Computed values

GeLa₂MoO₈ (space group I-4) (+2.4% biaxial strain parallel to (001), zero out-of-plane strain) was studied in revM06, where its computed E_gap equals 5.98 eV.
Within DD-r2SCANH, C₄CuInN₄ (space group P-43m) is found to have a computed E_gap of 6.67 eV.
Al₄Sb₃Se (space group Pmm2) (same cell size and shape as Sc₄Sb₃Se) was studied in HSE06 hybrid DFT, where its computed E_gap equals 0.00 eV.
Within SCAN, the strontium magnesium indium germanide SrMg₂InGe (space group I4mm) is found to have a computed E_gap of 0.00 eV.
In the lab, ZnCdSe2 (alloy, F-43m) shows a band gap of 2.1 eV (experimental value quoted from Adachi's 2009 compilation). Within DD-RSH-CAM, ZnCdSe2 (space group P3m1) (3 + 3 superlattice) is found to have a computed E_gap of 2.15 eV.
VO (vanadium monoxide) (space group P4/nmm) (+0.75% shear, axes [100] and [001]) was studied in PBEsol+DMFT, where its computed E_gap equals 0.00 eV.
the calcium indium germanide CaInGe (space group C2/m) was studied in HSE03, where its computed E_gap equals 0.00 eV.
Within HSE06 hybrid DFT, the Ni-Cu-Al compound Ni₂CuAl (space group I4/mmm) (+1% biaxial strain parallel to (001), zero out-of-plane strain) is found to have a computed E_gap of 0.00 eV.
OSe₂VY (space group C2/m) (at p = 10 GPa) was studied in HISS (remark: doubtful), where its computed E_gap equals 0.42 eV.
the sodium lithium vanadium oxide NaLi₂V₃O₆ (space group Cm) was studied in HSE06 hybrid DFT, where its computed E_gap equals 1.48 eV.
Within optB88-vdW, the V-Ru compound V₂Ru (space group P-3m1) is found to have a computed E_gap of 0.00 eV.
Within HISS, ZrRu2Sn (space group Fm-3m) (+1% biaxial strain in the (001) plane) (remark: doubtful) is found to have a computed E_gap of 0.69 eV.
Within DD-r2SCANH, Sc5Ga3N8 (space group Immm) is found to have a computed E_gap of 1.80 eV.
RbKAu2SeS (space group Amm2) was studied in PBE0, where its computed E_gap equals 3.50 eV.
the zirconium niobium nitride ZrNbN₂ (space group C2/m) was studied in r2SCAN+D3(BJ), where its computed E_gap equals 0.00 eV.
C₄NbSi₂W (space group P3m1) was studied in HSE06 hybrid DFT, where its computed E_gap equals 0.00 eV.
CoW (space group Pm-3m) (on the lattice of CoFe) was studied in r2SCAN meta-GGA, where its computed E_gap equals 0.00 eV.
HfCo2Si2 (space group I4/mmm) was studied in HSE12s+SOC, where its computed E_gap equals 0.00 eV.
In experiments on unstrained MoTe2 (2H, P63/mmc), the band gap is 0.88 eV (300 K, infrared measurement at ambient conditions). 2H-molybdenum ditelluride (space group P6₃/mmc) (+1% [11-20] uniaxial strain) was studied in DFT-LDA, where its computed E_gap equals 0.72 eV.
Within SOGGA11-X, AlBP₂ (space group Pmc2₁) is found to have a computed E_gap of 2.83 eV.
the Zr-Ta-Ti compound ZrTaTi₂ (space group Fm-3m) was studied in optB88-vdW, where its computed E_gap equals 0.00 eV.
Within mTASK, the zinc mercury sulfide ZnHgS₂ (space group Pmn2₁) is found to have a computed E_gap of 1.78 eV.
Experiment gives SnS2 (P-3m1) a band gap of 2.22 eV (single crystal, n-type, grown by chlorine vapor transport). Within HSE06 hybrid DFT, SnS2 (space group Pbca) is found to have a computed E_gap of 0.94 eV.
In₂TiO₅ (indium titanate) (space group Cmcm) was studied in HSE06 hybrid DFT, where its computed E_gap equals 4.18 eV.
Within HSE06 hybrid DFT, CHf₃O₂ (space group Immm) is found to have a computed E_gap of 0.00 eV.
Within vdW-DF3-opt1, the rubidium beryllium arsenide Rb₄BeAs₂ (space group R-3m) (same cell size and shape as Cs₄BeAs₂) is found to have a computed E_gap of 0.38 eV.
Within r2SCAN-L, MgTi2Zr (space group P4mm) is found to have a computed E_gap of 0.00 eV.
BaSr2Te3 (space group P-3m1) was studied in DFT (PBEsol), where its computed E_gap equals 1.48 eV.
Within mBEEF, the actinium zinc vanadium nitride AcZn₂VN₄ (space group I-42m) (+1% [001] uniaxial strain) is found to have a computed E_gap of 1.44 eV.
Within HSE06 hybrid DFT, the copper tin gallium oxide CuSn₂GaO₄ (space group C2/m) (+3% [001] uniaxial strain) is found to have a computed E_gap of 2.10 eV.
Within HISS, As₂BiY₃ (space group P-3m1) is found to have a computed E_gap of 0.00 eV.
Within BLYP, LiTlSSe (space group I212121) is found to have a computed E_gap of 0.73 eV.